First-principles data

When rhombohedral Sc3Ni7Al2 in No. 166 is calculated with r2SCAN, the bulk modulus is 152 GPa.
When lithium niobate-type ZnGeO3 is calculated with r2SCAN, the electron effective mass m* is 0.26 mₑ.
When orthorhombic LiGaSe2 is calculated with r2SCAN, the formation energy is -1.06 eV atom⁻¹.
When tetragonal BaAgZnGe2 in No. 119 is calculated with r2SCAN, the CIELAB lightness L* is 74, the CIELAB a* (+ red, − green) is -1, the b* value is -1 and the CIELAB chroma C* is 1.
We ran r2SCAN+rVV10 on HgOsCl6 in C2/c and found that its net magnetization is 0.00 μB/atom.
We ran r2SCAN on hexagonal Ti4PN2S in No. 187 and found that its phosphorus electric field gradient (V_zz) is -2.83 ×10²¹ V/m², its electric field gradient asymmetry η at the phosphorus nucleus is 0.00, its nitrogen electric field gradient (V_zz) is -0.03 ×10²¹ V/m², its sulfur electric field gradient (V_zz) is 3.00 ×10²¹ V/m², its electric field gradient asymmetry η at the sulfur nucleus is 0.00 and its unsigned quadrupole coupling constant (QCC) of S is 5.03 MHz.
When monoclinic Yb2Co3O8 in No. 5 is calculated with r2SCAN+U, the absolute value of the spin moment μ_S at the Yb site (SOC included) is 0.86 μB and the net spin moment with SOC is 2.82 μB per formula unit.
We ran r2SCAN on Ba2CuAu6Ga in R-3m and found that its ω_p is 4.17 eV, its v_F,rms is 6.64 ×10⁵ m/s, its ρλ is 19.7 ×10⁻¹⁶ Ω m², its ω_p,min is 3.26 eV, its maximum Drude plasma frequency is 4.56 eV and its ρ_0λ along the best axis is 16.8 ×10⁻¹⁶ Ω m².
We ran r2SCAN on BaAu6Al in P4/mmm and found that its ε_1 at 633 nm is -11 and its dielectric loss factor ε″ at 633 nm wavelength is 10.
We ran r2SCAN+rVV10 on Ba2Hf3Se8 in C2/m and found that its hydrostatic pressure coefficient of the energy gap is -48.7 meV/GPa, its calculated dE_g/d ln V is 2.20 eV, its calculated direct-gap volume deformation potential a_V is 2.03 eV and its B is 45.1 GPa.
We ran r2SCAN+U+rVV10 on orthorhombic FePCl8 in No. 57 and found that its mean Bader basin volume V_Bader of Fe is 11.1 Å3, its mean Bader basin volume V_Bader of P is 5.8 Å3 and its mean Bader basin volume V_Bader of Cl is 31.9 Å3.
When orthorhombic InCrS3 in No. 36 is calculated with r2SCAN+rVV10, the B/G is 2.06, the v_l is 4.29 km s⁻¹, the transverse elastic wave velocity v_t is 2.33 km s⁻¹, the Debye-averaged speed of sound is 2.60 km s⁻¹, the Θ_D is 283 K and the amorphous limit of the lattice thermal conductivity is 0.66 W m⁻¹ K⁻¹.
We ran r2SCAN on orthorhombic CoSb2 in No. 58 and found that its formation energy is -0.08 eV atom⁻¹. In experiments on CoSb2 (P21/c), the formation enthalpy is -54 kJ/mol (298 K).
When tetragonal La3ZnGa2 in No. 123 is calculated with r2SCAN, the elastic stiffness C11 is 75.7 GPa, the elastic stiffness C12 is 37.7 GPa, the elastic stiffness C13 is 42.2 GPa, the elastic stiffness C33 is 78.4 GPa, the elastic stiffness C44 is 34.6 GPa and the elastic stiffness C66 is 37.7 GPa.
We ran r2SCAN+rVV10 on Ba5SnTe6 in C2/m and found that its Ba 5p orbital occupancy per atom is 6.0, its VBM-referenced center of mass of the occupied Ba 5p partial DOS is -12.60 eV, its Sn 5s orbital occupancy per atom is 2.0, its VBM-referenced center of mass of the occupied Sn 5s partial DOS is -5.22 eV, its Sn 5p orbital occupancy per atom is 1.8 and its Te 5s orbital occupancy per atom is 1.8.
We ran r2SCAN on tetragonal ordered Ti2Ga2.5Al0.5 in No. 83 and found that its Al 3p orbital occupancy per atom is 2.0 and its centroid of the occupied Al 3p PDOS (E_F = 0) is -4.29 eV.
When rhombohedral SrYS2 in No. 166 is calculated with r2SCAN, the Y 4d orbital occupancy per atom is 2.1, the S 3p orbital occupancy per atom is 5.0 and the centroid of the occupied S 3p PDOS (E_F = 0) is -4.99 eV.
We ran r2SCAN+U on tetragonal Sr2MnSbO6 in No. 87 and found that its elastic stiffness C16 is 10.3 GPa.
When monoclinic Cs3Ce2PaSe6 in No. 12 is calculated with r2SCAN+rVV10, the shortest Pa–Se distance is 2.92 Å, the shortest Ce–Se distance is 3.01 Å and the shortest Cs–Se distance is 3.57 Å.
We ran r2SCAN+U on SrAg3Mn4O12 in Im-3 and found that its magnetization is 0.81 T and its spin polarization P at the Fermi energy is 32 %.
We ran r2SCAN shifted to the HSE06 gap on monoclinic Li2AgPaSe4 in No. 10 and found that its calculated energy difference ΔE (absorption onset minus band gap) is 0.36 eV, its direct absorption onset at α = 10 μm⁻¹ is 1.76 eV, its 589 nm absorption coefficient due to k-conserving transitions is 18 per μm and its η_max of an ideal 0.5 μm thick solar cell (direct transitions only) is 26.4 %.
When monoclinic HgGaPaO5 in No. 15 is calculated with r2SCAN, the calculated bandgap is 2.64 eV.
When tetragonal Zr2Pt2In in No. 136 is calculated with r2SCAN, the ω_p is 3.22 eV, the v_F,rms is 3.95 ×10⁵ m/s, the ρλ is 19.8 ×10⁻¹⁶ Ω m², the ω_p,min is 2.44 eV, the maximum Drude plasma frequency is 4.38 eV and the ρ_0λ along the best axis is 10.9 ×10⁻¹⁶ Ω m².
When monoclinic CuSeO3 in No. 14 is calculated with r2SCAN+U, the average volume per atom is 13.5 Å3/atom. In experiments on CuSeO3 (P21/c), the volume is 13.36 Å³/atom (diffraction).
We ran r2SCAN on rhombohedral Ti2MnPtSb2 in No. 160 and found that its mean Bader basin volume V_Bader of Ti is 11.8 Å3, its mean Bader basin volume V_Bader of Mn is 15.3 Å3, its mean Bader basin volume V_Bader of Pt is 24.8 Å3 and its mean Bader basin volume V_Bader of Sb is 25.8 Å3.
We ran r2SCAN on monoclinic SrCaCu in No. 12 and found that its average volume per atom is 33.5 Å3/atom.
When tetragonal CaTiN2 in No. 129 is calculated with r2SCAN, the unsigned quadrupole coupling constant (QCC) of Ti is 3.19 MHz and the max. NQR freq. (Ti) is 0.683 MHz.
When monoclinic Zr2Pd4Au3 in No. 12 is calculated with r2SCAN, the mean imaginary dielectric constant ε₂ due to interband transitions at wavelengths of 800 to 2500 nm is 25.
When cubic Ca6Sb2ON in No. 225 is calculated with r2SCAN, the CIELAB lightness L* is 50, the CIELAB a* (+ red, − green) is -4, the b* value is -16 and the CIELAB chroma C* is 16.
We ran r2SCAN on tetragonal SrAg2Au4 in No. 139 and found that its mean Bader basin volume V_Bader of Sr is 17.4 Å3, its mean Bader basin volume V_Bader of Ag is 17.2 Å3 and its mean Bader basin volume V_Bader of Au is 22.6 Å3.
We ran r2SCAN on tetragonal MgCrRh6 in No. 123 and found that its logarithmic volume derivative of the magnetic moment is 1.45 and its B is 214 GPa.
When tetragonal KCoTiO4 in No. 82 is calculated with HSE06, the calculated bandgap is 2.86 eV.